DFT results

DFT-r2SCAN gives LiPbAlBi2 (Pmmm) a computed bandgap of 0.00 eV. rSCAN predicts that W2Mo (I4/mmm) has a computed bandgap of 0.00 eV. HSE06@PBE gives monoclinic RbTaO3 (ε = +3.6% along [010], all other strain components zero) a computed bandgap of 5.24 eV. DFT-PBEsol gives InAlAsSb (R3m) a computed bandgap of 0.00 eV. WC predicts that Sc3InAlN5 (No. 160) (+3% (0001) biaxial strain) has a computed bandgap of 0.60 eV. DFT-PBE gives ScGaAl2N4 (No. 111) a computed bandgap of 2.81 eV. HSE06@PBE predicts that SnGeSi2O8 (No. 143) has a computed bandgap of 4.75 eV. B3LYP gives CdCl2-type CoCl2 (R-3m) (+1.6% uniaxial strain along [11-20], other dimensions held) a computed bandgap of 3.97 eV. In experiments on unstrained CoCl2 (R-3m), the optical gap is 3.35 eV (single crystal, charge-transfer absorption edge). HSEsol+SOC gives GaAlN2 (No. 156) a computed bandgap of 4.12 eV. optB86b-vdW gives Cs2Ag8Te3Se3 (No. 25) a computed bandgap of 0.00 eV. SCAN predicts that Mg2CdZnO4 (No. 156) (P3m1 ordering, 10% unlike pairs) has a computed bandgap of 1.10 eV. vdW-DF-cx gives TiNbN2 (No. 12) (uniaxially strained by -0.75% along [010]) a computed bandgap of 0.00 eV.